compound  space group  case  functional  remark  result  expt.
GeSi3C3Sn  C2  -  PET-OMAD-S (machine-learned potential)  -  formation energy per atom 0.24 eV/atom  -
NaCuVN2  P-4m2  -  PET-OMat-S (machine-learned potential)  -  lowest ω_opt(Γ) (< 0 if imaginary) 93.90 cm^-1  -
BaCu2O2  I41/amd  -  LDA+U  -  cell volume per atom 15.6 Å3/atom  volume 16.48 Å³/atom (diffraction)
Zn4SbB3O10  Cm  -  PBE+D3  -  m_e* 0.88 m₀  -
In5As2Sb3  I-4m2  -  DFT (PBE)  -  lattice parameter a 4.574 angstrom; unit cell dimension c 32.18 angstrom; density 5.371 g cm⁻³; average nearest-neighbor distance ⟨d_NN⟩ 2.774 angstrom  -
Ag9Pd5  P3m1  -  PET-OMAD-S (machine-learned potential)  -  bulk modulus B 135 GPa  -
LuNbO4  P21  -  DFT (PBEsol)  -  computed electronic band gap 2.64 eV  -
BaTaO3  Pm-3m  -1.5% biaxial strain parallel to (111)  DFT (PBE)  without LO-TO splitting  ω_max(Γ) 568 cm^-1  -
Mn2GaAl  Pmmm  no spin  DFT (PBE)  -  cell volume per atom 12.5 Å3/atom  -
SbGaSe2Te  -  sheet  MS2  doubtful  electron affinity χ 4.29 eV  -
NbMoSe3Te  -  freestanding sheet  DFT-LDA  -  computed electronic band gap 0.00 eV  -
HfSnS2Te2  -  sheet  DFT (PBEsol)  -  D(E) averaged from about 0.2 eV below to about 0.2 eV above E_F 0.252 states/eV per atom  -
HoN  Fm-3m  -  DFT (PBEsol)  -  lattice parameter a 4.780 angstrom; density 10.88 g cm⁻³; average nearest-neighbor distance ⟨d_NN⟩ 2.390 angstrom  a = 4.874 Å (NaCl type), density 10.26 g/cm³ (cubic, theoretical)
bcc Ca  -  -  MEAM (force field)  -  ΔE relative to I4/mmm 0.00 meV atom⁻¹  -
Pb2HfSnO6  Pmm2  +2% biaxial strain in the (010) plane  HSE06@PBE  -  computed electronic band gap 3.88 eV  -
MoReS4  -  freestanding sheet, +1% uniaxial strain along the shortest lattice vector  DFT (PBE)  -  lowest ω_opt(Γ) (< 0 if imaginary) 104.3 cm^-1  -